According to r²SCAN, Ga3NiMn5V3 (space group I-4m2) has an E_form of -0.28 eV per atom.

At the r2SCAN+rVV10 level, BiAuO5S (space group Pbca) shows an E_form of -1.16 eV per atom.

At the r²SCAN level, Ga3ScN4 (space group Pmn2_1) shows an E_form of -1.00 eV per atom.

At the r²SCAN level, FeRh3Al4 (space group Im-3m) shows an E_form of -0.91 eV per atom.

According to r2SCAN+rVV10, IrNbAlTe5 (space group P1) has an E_form of -0.43 eV per atom.

At the r²SCAN level, SrGa2GeN4 (space group Pc) shows an E_form of -0.63 eV per atom.

According to r²SCAN, HfZr3N3 (space group Pm-3m) has an E_form of -1.62 eV per atom.

Measurements on Sn2Y (Cmcm) find a formation enthalpy of -195 kJ/mol (give or take 0.043, at room temperature, by calorimetry). At the r²SCAN level, Sn2Y (space group Cmcm) shows an E_form of -0.64 eV per atom.

At the r²SCAN level, LuBa2O5 (space group P2/c) shows an E_form of -2.66 eV per atom.

At the r2SCAN+U level, Rh5InFe6O18 (space group P-31m) shows an E_form of -1.38 eV per atom.

At the r²SCAN level, Tl2GeS3 (space group Cmc2_1) shows an E_form of -0.44 eV per atom.

At the r2SCAN+rVV10 level, WBi2O7 (space group I4mm) shows an E_form of -1.41 eV per atom.